First-principles data

SnGaFe₆ (space group #187) by DFT-PBEsol -> volume 12 Å3/atom
SnSiGe₂ (space group #156), P3m1 atomic arrangement with 33% mixed pairs by PET-OMAD-S (machine-learned potential) -> volume 25 Å3/atom
HgCo₂Ti (space group #225) by DFT-PBE -> volume 14 Å3/atom
Sn₂TiZrTe₈ (space group #10), biaxial ε∥ = -0.8%, (100) plane by PBE+D3(BJ) -> volume 29 Å3/atom
GeTe (space group F-43m) by rev-vdW-DF2 -> volume 38 Å3/atom; vs measured: GeTe (Fm-3m): volume = 27.16 Å³/atom (diffraction)
SnGe₉ (space group #44) by DFT-PBEsol -> volume 24 Å3/atom
SnSiO₄ (space group #65) by DFT (LDA) -> volume 10 Å3/atom
WTiSi (space group #156) by DFT (r2SCAN) -> volume 16 Å3/atom
wurtzite gallium antimonide by DFT-PBEsol -> volume 29 Å3/atom
SrCaRu2O6 (space group Imm2), +1.5% uniaxial strain along [100] by DFT-PBEsol -> volume 12 Å3/atom
AlGe₂TaO₆ (space group #225), at p = 4 GPa by PET-OMat-S (machine-learned potential) -> volume 11 Å3/atom
silver antimony selenide (space group #123), -0.75% uniaxial deformation along [110] by DFT (LDA) -> volume 23 Å3/atom